monoclinic Li3Cs4F7 (space group C2/c) | r2SCAN | atomic volume: 19.8 A^3/atom
cubic rubidium fluoroborate (RbBF4) (space group P-43m) | r2SCAN | atomic volume: 16.0 A^3/atom [measured: RbBF4 (Pnma): volume = 15.61 Å³/atom (diffraction)]
tetragonal ZnK2GeS4 (space group I-4) | r2SCAN+rVV10 | atomic volume: 24.5 A^3/atom
RbLi4Pb2Cl13 (space group P1) | r2SCAN+rVV10 | atomic volume: 24.2 A^3/atom